Computed values

crystal; symmetry; system; method; remark; result; experiment
thenardite (sodium sulfate); -; (001) face, 15.4-Å-thick slab; PBE; -; conduction band minimum below the vacuum level 2.06 eV; -
rhombohedral Be5Zr; R32; -; PET-OMAD-S (machine-learned potential); -; highest zone-center phonon frequency of the computed cell 561.0 1/cm; -
rhombohedral CoTe2Zn(11-20) slab; R3m; 6.2-Å-thick slab; PBE; -; magnetic moment 0.46 μB per atom; -
Ag2CO3; P21/m; (001) surface, 4.9 Å film; PBEsol; -; surface energy γ 0.40 J/m²; -
γ-copper(I) chloride(110) slab; -; 13.4-Å-thick slab; HSEsol; doubtful: the cells may differ in a second way, such as a distortion that only some of them made, so their differences needn't come from the stated change; calculated lowest direct band-gap energy E_dir 2.496 eV; bulk CuCl (F-43m): band gap 3.31 eV
tetragonal AgAl2Cu; P4mm; -; LDA; -; atomic volume 14.4 Å³ per atom; -
trigonal Ga2SSe3Tl2; P3m1; Se-site P (site 2 of 3), doped with 16.7% phosphorus; HSEsol; doubtful; "total spin magnetic moment of the cell 0.125 μ_B; largest local magnetic moment (spin contribution) 0.042 μ_B"; -
hexagonal ordered W0.5Mo0.5S2; P-6m2; S-site I (next to 3 W), 1/16 substitution; rVV10; -; "a-axis lattice constant 3.228 Å; unit-cell parameter c 12.77 Å; doped-site bond distance d_avg, averaged over the 3 nearest neighbours 2.853 Å; atomic volume change ΔΩ/Ω0 3.405 %"; -
monoclinic AlCu2GaO4; C2/m; neutral vacancy on the Al sublattice, biaxially strained by +2.4% in the (10-10) plane, supercell of 32 atoms, pure-element chemical potentials; MACE-MPA-0 (machine-learned potential); -; E_f 8.82 eV; -
rhombohedral ordered Ga0.5Al0.5(10-10) slab; R-3m; 5.0-Å-thick slab; RPBE; -; vacuum work function 3.88 eV; -
SbAs3Ta4O16; P2; -; MACE-MPA-0 (machine-learned potential); doubtful: the cell and its end members may not have kept one structure; energy of mixing ΔE_mix (reference states: AsTaO4 and SbTaO4, both in space group Pnna) -0.574 meV/atom; -
2H-tin disulfide; P-3m1; two-dimensional crystal, N = 4 layers; LDA+SOC; -; calculated energy gap 1.26 eV; SnS2 (P-3m1): band gap 2.27 eV (monolayer)
CsCl-type AlPt; -; -; LDA; -; density of states within about 0.4 eV of the Fermi energy 0.337 states/eV per atom; -
orthorhombic Al3As2P; C222; neutral vacancy on the As sublattice (site 2 of 3), 24-atom supercell; PBE; doubtful; "total spin magnetic moment of the cell 0.259 μ_B; largest local magnetic moment (spin contribution) 0.018 μ_B"; -
HfMoN2; Pnnm; (100) surface, 7.5 Å film; LDA; -; vacuum work function 4.08 eV; -
orthorhombic Al2Ni(001) slab; Immm; 12.0-Å-thick slab; r2SCAN; -; calculated energy gap 0.00 eV; -
trigonal ordered PtS0.5Se1.5; P3m1; neutral vacancy on the S sublattice, 24-atom supercell; optB88-vdW; -; density of states within about 0.4 eV of the Fermi energy 0.311 states/eV per atom; -
rhombohedral AsB2Sb(11-20) slab; R3m; 5.3-Å-thick slab; PET-OMAD-S (machine-learned potential); -; surface energy γ 1.27 J/m²; -
rhombohedral ordered In0.5Ga0.5N; R-3m; -; r2SCAN; -; atomic volume 11.0 Å³ per atom; -
monoclinic tricobalt tetraselenide; -; -; HSE03; -; largest local magnetic moment (spin contribution) 1.146 μ_B; -
PbSnSTe; R3m; (11-20) surface, 4.3 Å film; PBEsol; -; "mean distance to the closest neighbouring atom 2.715 Å; z_max − z_min of the slab's atomic positions 2.171 Å; shortest interatomic distance 2.603 Å"; -
BrPZn2; -; two-dimensional crystal; r2SCAN; doubtful; conduction band minimum below the vacuum level 3.74 eV; -
tetragonal FeNi2O4; I41/amd; -; PBE; doubtful; density of states within about 0.4 eV of the Fermi energy 0.813 states/eV per atom; -
wilkmanite (Ni3Se4); C2/m; (110) surface, 10.4 Å film; PBEsol; -; density of states within about 0.2 eV of the Fermi energy 0.604 states/eV per atom; -
NiAs-type CuSn(10-10) slab; -; 14.3-Å-thick slab; PET-OMat-S (machine-learned potential); -; surface energy γ 0.69 J/m²; -
GaS; R-3m; sheet, 4 layers; HSE06@PBE; -; calculated lowest direct band-gap energy E_dir 2.605 eV; GaS (3-layer polytype, R-3m): band gap 2.55 eV (film, room-temperature photoluminescence)
rhombohedral AgCu3Pt; R3m; -; EAM (force field); -; "second-order elastic constant C44 32.18 GPa; Hill-averaged Poisson ratio 0.379; polycrystalline longitudinal sound velocity 3.968 km s⁻¹; transverse acoustic velocity vT in polycrystalline form 1.754 km s⁻¹; Debye temperature (elastic) 247.4 K"; -
hexagonal ordered W0.75Mo0.25Se2; P-6m2; -; HSE06@PBE; -; "calculated maximum bandgap in the neighbourhood of the Fermi energy 1.234 eV; calculated highest occupied to lowest unoccupied eigenvalue gap 1.234 eV"; -
rhombohedral Mg2S3Se2Zn3; R3m; -; SevenNet-0 (machine-learned potential); -; frequency of the lowest Γ-point optical mode (negative values denote imaginary frequencies) 43.43 1/cm; -
tetragonal O2PbSn; P4mm; two-dimensional crystal, 1L nanosheet; LDA; -; formation enthalpy -1.21 eV atom⁻¹; -
orthorhombic NiRuSi2(100) slab; Pmn21; 4.5-Å-thick slab; PBEsol; -; vacuum work function 4.78 eV; -
dhcp Al; P63/mmc; (0001) surface, 4.7 Å film; SCAN; doubtful; density of states within about 0.2 eV of the Fermi energy 0.484 states/eV per atom; -